First-principles data

Q: What does DFT-r2SCAN give for Mn3Ga in Pm-3n (+1% uniaxial strain along [111]) (remark: doubtful)?
A: The V/N is 15.4 Å3/atom.

Q: What does revPBE give for AgBi2 in R-3m?
A: The DOS near EF (about ±0.2 eV) is 0.485 states/eV per atom.

Q: What does DFT-PBEsol give for Cu in Fm-3m (under uniaxial strain of +2% in the [111] direction)?
A: The electronic DOS g(EF) is 0.302 states/eV per atom, the mean Fermi speed is 10.85 10⁵ m/s, the E_strained − E_unstrained is 3.471 meV atom⁻¹ and the stress along the uniaxial loading direction (positive for tension) is 4.597 GPa.

Q: What does PET-OMAD-S (machine-learned potential) give for MnP-type PtSi (under uniaxial strain of +2% in the [100] direction)?
A: The V/N is 15.0 Å3/atom.
As measured, unstrained PtSi (Pnma) has a volume of 14.79 Å³/atom (diffraction).

Task: estimate the DFT-PBEsol result for an isolated sheet of PbO (uniaxially strained in-plane by +3%, normal to a shortest lattice vector).
Answer: ionization energy 4.71 eV

Q: What does optB86b-vdW give for LaYAl2O6 in I-42m (-4.5% strain along [001], no Poisson relaxation)?
A: The average electron effective mass is 0.63 m_0.

Task: estimate the rev-vdW-DF2 result for ZnSnN2 in P-6m2.
Answer: DOS near EF (about ±0.2 eV) 0.222 states/eV per atom

Task: estimate the GFN1-xTB (tight binding) result for TaSi4C3Ge2 in P3m1 (at 2 GPa).
Answer: V/N 14.3 Å3/atom